First-principles data

Pb$_3$S$_2$Br$_2$ [R$\bar{3}$m] by HSE06 -> calculated electronic band gap 1.61 eV
Zn$_2$SiS$_4$ [I$\bar{4}$2m] by PBE -> ρ$_{calc}$ 3.20 g/cm3, E$_{coh}$ per atom 3.46 eV per atom
K2NiO3 [C2/m] by r2SCAN -> net magnetic moment μ 0.00 Bohr magnetons per atom
CsK$_2$ [P6$_3$/mmc] by r2SCAN -> net magnetic moment μ 0.00 Bohr magnetons per atom
BaIr$_2$B$_2$ [Fddd] by PBE -> compression modulus 154 GPa
chalcopyrite CaGeN$_2$ by AFQMC on the volume (against r2SCAN) -> relative AFQMC correction to the equilibrium volume 0.3 %
Fe$_3$V$_2$WO$_{12}$ [Cc] by r2SCAN+U -> net magnetic moment μ 0.00 Bohr magnetons per atom
Fe$_3$OsO$_8$ [P$\bar{3}$m1] by r2SCAN+U -> cell volume per atom 10.7 Å³ per atom
NaScSe$_2$ [Fd$\bar{3}$m] by r2SCAN -> relative mass loss Δm/m$_0$ for the first Se removal step 17.5 %
Hf$_3$AlC$_2$ MAX phase by r2SCAN -> net magnetic moment μ 0.00 Bohr magnetons per atom
Gd2Cu4GeSi3 [P4mm] by r2SCAN+rVV10 -> cell volume per atom 15.9 Å³ per atom
Tl2Ba2O5 [Ima2] by r2SCAN -> ρ$_{calc}$ 7.72 g/cm3, E$_{compound}$ − E$_{competing}$ phases -16 meV atom⁻¹, E$_{coh}$ per atom 4.26 eV per atom, DOS(E$_F$) 0.05 per eV per atom
K2ZnF4 [Fd-3m], compare: structure by LDA -> V$_{LDA}$ 16.11 Å³ per atom, energy of formation ΔE$_f$ (DFT-LDA) -2.702 eV per atom [experimental value: K2ZnF4 (I4/mmm): volume = 15.42 Å³/atom (diffraction)]
La5CuS4 [Cm] by r2SCAN -> maximum local magnetic moment 0.15 μB, magnetization 0.00 T, magnitude of the spin polarization at the Fermi level 0.0 %, lowest energy among non-FM spin configurations, referenced to FM -7 meV per magnetic atom
Y$_6$NiTl$_2$ [Immm] by r2SCAN -> cell volume per atom 28.0 Å³ per atom
Ac6PtI10 [P-1] by r2SCAN+rVV10 (remark: the crystal is unstable) -> decomposition energy for loss of solid I 2.32 eV per I atom